## GeBi$_{4}$Te$_{7}$ (#164), P substituting for Te (site 3 of 4), 1/21 substitution
hybrid DFT (HSE06) results
computed maximum gap around the Fermi energy: 0.684 eV
computed electronic gap between occupied and empty levels: 0.000 eV
experiment: undoped GeBi4Te7 (layered, alternating Bi2Te3 quintuple and GeBi2Te4 septuple layers, PbBi4Te7 type, P-3m1): band gap = 0.17 eV (single crystal, 23 K, ARPES)

## Ga$_{3}$AlAs$_{4}$ (#156), Te substituting for As (site 6 of 8), 1/24 substitution
DFT-PBEsol results
computed maximum gap around the Fermi energy: 0.384 eV
computed electronic gap between occupied and empty levels: 0.000 eV
experiment: Ga0.75Al0.25As (alloy, F-43m): band gap = 1.81 eV (film, 300 K, direct, reflectivity)

## GaAl$_{3}$As$_{4}$ (#8), Ge substituting for Ga (site 1 of 2), 1/4 substitution
r²SCAN0 results
remark: doubtful
computed maximum gap around the Fermi energy: 1.276 eV
total magnetic moment per cell: 0.000 μB
highest spin magnetic moment among all atomic sites: 0.000 μB
experiment: undoped Ga0.25Al0.75As (alloy, F-43m): band gap = 2.0 eV (300 K, indirect, Schottky barrier photoresponse)

## SnGe4S4Se (Cm), neutral Ge vacancy (site 1 of 4), 30-atom cell
rVV10 results
computed maximum gap around the Fermi energy: 0.415 eV
computed electronic gap between occupied and empty levels: 0.000 eV

## orthorhombic calcium titanium oxide (#62)
hybrid DFT (HSE06) results
computed maximum gap around the Fermi energy: 3.912 eV
computed electronic gap between occupied and empty levels: 3.912 eV
experiment: band gap = 3.46 eV (orthorhombic perovskite)

## Mg$_{2}$Zn$_{3}$Se$_{2}$Te$_{3}$ (#8)
HISS results
computed maximum gap around the Fermi energy: 1.975 eV
computed electronic gap between occupied and empty levels: 1.975 eV

## Al$_{8}$PAs$_{7}$ (#146), Se substituting for P, 1/4 substitution
hybrid DFT (HSE06) results
computed maximum gap around the Fermi energy: 0.976 eV
computed electronic gap between occupied and empty levels: 0.000 eV

## CsSrN$_{9}$ (#15), neutral Ar interstitial, cell size N$_{atoms}$ = 44
HSEsol results
computed maximum gap around the Fermi energy: 5.068 eV
computed electronic gap between occupied and empty levels: 5.068 eV

## SnBiSe (#156)
DFT (LDA) results
computed maximum gap around the Fermi energy: 0.217 eV
computed electronic gap between occupied and empty levels: 0.217 eV

## BaMoO$_{4}$ (barium molybdate(VI)) (#15), Ge substituting for Mo, 1/4 substitution
DD-r²SCANH results
remark: doubtful
computed maximum gap around the Fermi energy: 3.393 eV
experiment: undoped BaMoO4 (scheelite, I41/a): optical gap = 4.3 eV (powder, solid-state synthesis at 900 C, crystallite size 154 nm, UV-Vis absorption)

## Hg$_{2}$Zn$_{2}$S$_{3}$Te (#6), Br substituting for Te (next to 3 Hg and 1 Zn), 1/4 substitution
hybrid DFT (HSE06) results
computed maximum gap around the Fermi energy: 0.806 eV
computed electronic gap between occupied and empty levels: 0.000 eV

## W$_{2}$Se$_{3}$Te (#1)
HSE06+D3(BJ) results
computed maximum gap around the Fermi energy: 1.120 eV
computed electronic gap between occupied and empty levels: 1.120 eV

## MgHgZnS$_{3}$ (#156), Bi substituting for Hg (site 2 of 2), 1/8 substitution
DD-r²SCANH results
remark: doubtful: a missing or small moment may come from starting with too little spin, or none
computed maximum gap around the Fermi energy: 1.702 eV
computed electronic gap between occupied and empty levels: 0.000 eV
total magnetic moment per cell: 0.000 μB
highest spin magnetic moment among all atomic sites: 0.000 μB

## CaMg2Al2N4 (Cm), neutral Ca-on-Mg antisite (4-fold site), 27-atom cell
hybrid DFT (HSE06) results
computed maximum gap around the Fermi energy: 3.421 eV
computed electronic gap between occupied and empty levels: 3.421 eV

## SrAuSbTe$_{3}$ (#11)
hybrid DFT (HSE06) results
computed maximum gap around the Fermi energy: 0.905 eV
computed electronic gap between occupied and empty levels: 0.905 eV

## YAB (YAl$_{3}$B$_{4}$O$_{12}$) (#155), Zn substituting for Al, 1/6 substitution
hybrid DFT (HSE06) results
computed maximum gap around the Fermi energy: 6.389 eV
computed electronic gap between occupied and empty levels: 0.357 eV
total magnetic moment per cell: 1 μB
highest spin magnetic moment among all atomic sites: 0.215 μB
experiment: undoped YAl3B4O12 (R32): optical gap = 7.29 eV (vacuum-ultraviolet transmission cutoff)

## Li$_{2}$BaCaP$_{2}$ (#164)
hybrid DFT (HSE06) results
computed maximum gap around the Fermi energy: 1.369 eV
computed electronic gap between occupied and empty levels: 1.369 eV

## Ba$_{2}$Zn$_{2}$AsSbF$_{2}$ (#99), Au substituting for Zn, 1/8 substitution
hybrid DFT (HSE06) results
computed maximum gap around the Fermi energy: 0.373 eV
computed electronic gap between occupied and empty levels: 0.000 eV

## Ba$_{2}$GeP$_{2}$ (#14)
B1WC results
computed maximum gap around the Fermi energy: 1.157 eV
computed electronic gap between occupied and empty levels: 1.157 eV

## NaSeAsS (#9)
hybrid DFT (HSE06) results
computed maximum gap around the Fermi energy: 1.680 eV
computed electronic gap between occupied and empty levels: 1.680 eV

## K$_{3}$WO$_{3}$F$_{3}$ (#146), Cl substituting for O, 1/9 substitution
RS-DDH results
remark: doubtful
computed maximum gap around the Fermi energy: 4.989 eV
experiment: undoped K3WO3F3 (monoclinic, Cm): band gap = 4.3 eV (298 K, minimum energy of interband transitions)

## Cd2Zn3S2Se3 (Imm2)
M06-2X results
computed maximum gap around the Fermi energy: 4.441 eV
computed electronic gap between occupied and empty levels: 4.441 eV

## β-NaFeO2-type zinc germanium dinitride, W substituting for Zn, 1/8 substitution
hybrid DFT (HSE06) results
remark: doubtful: the moment doesn't fit the electron count, so bands are partly filled on this k-mesh
computed maximum gap around the Fermi energy: 2.436 eV
computed electronic gap between occupied and empty levels: 0.000 eV
total magnetic moment per cell: 1.75 μB
highest spin magnetic moment among all atomic sites: 0.625 μB
experiment: undoped ZnGeN2 (beta-NaFeO2-type orthorhombic, Pna21): band gap = 3.4 eV (powder, UV-vis diffuse reflectance)

## SrCaSi (P31m), neutral Ca-on-Sr antisite, 27-atom cell
B1WC results
remark: doubtful
computed maximum gap around the Fermi energy: 0.358 eV
computed electronic gap between occupied and empty levels: 0.358 eV